Computed values

BiVSe4 (P-6m2, #187) by PBE+D3(BJ) => density 6.936 g/cm³, mean distance to the nearest neighbour 2.711 Å, lattice constant a 3.509 Å, lattice constant c 12.93 Å, mean distance from the Se site to its 3 nearest neighbours 2.711 Å
layered LiCoO2 (R-3m), +1.5% uniaxial strain along [0001], other dimensions held by r²SCAN => calculated band gap 1.8 eV
Cd2SeTe (R3m), +3% biaxial strain in the (0001) plane by PBE+D3(BJ) => energy relative to the unstrained cell 12.37 meV/atom, mean in-plane stress, positive in tension 2.011 GPa
Ag9Pd5 (P3m1, #156) by PET-OMAD-S (machine-learned potential) => lowest optical phonon at the zone centre (negative if imaginary) 18.31 cm⁻¹
LuScSi2O7 (C2, #5), -3% biaxial strain parallel to (001) by MACE-MPA-0 (machine-learned potential) => volume 12 Å³ per atom
bcc Ta, +1% biaxial strain parallel to (001) by RPBE => density of states within about 0.2 eV of the Fermi level 1.375 states/eV per atom, mean Fermi velocity 5.717 10⁵ m/s, energy relative to the unstrained cell 2.779 meV/atom, mean in-plane stress, positive in tension 2.095 GPa
TiTa2NbN4 (P2/m, #10), using the ZrTa2NbN4 cell parameters by LDA => density of states within about 0.2 eV of the Fermi level 0.468 states/eV per atom
RhAg2Cu2Al5 (Cm), +1.5% shear strain between [001] and [010] by SevenNet-l3i5 (machine-learned potential) => energy relative to the unstrained cell 0.220 meV/atom, shear stress 0.303 GPa
HgPbS2 (P4/mmm, #123) by r²SCAN => calculated band gap 0.0 eV
KTaO3 (Cmcm, #63) by r²SCAN+rVV10 (remark: doubtful: it includes the strain energy of another functional's geometry) => formation energy -2.7 eV per atom; vs measured: KTaO3 (perovskite, Pm-3m): formation enthalpy -1408 kJ/mol (powder, calorimetry)
1T-HfSe2 (P-3m1, #164), -0.5% biaxial strain parallel to (0001) by vdW-DF2 => lowest optical phonon at the zone centre (negative if imaginary) 68.02 cm⁻¹
B3PAs2 (Imm2, #44), +2.4% biaxial strain parallel to (100) by PET-MAD-S 1.6 (machine-learned potential) => volume 14 Å³ per atom